According to r²SCAN, Pd5AgP (palladium silver phosphide) (No. 123) has a V/N of 15.3 Å^3/atom.
At the r2SCAN+rVV10 level, PdF4 (palladium fluoride) (No. 65) shows a V/N of 11.6 Å^3/atom. Measurements on PdF4 (Fdd2) find a volume of 12.57 Å³/atom (diffraction).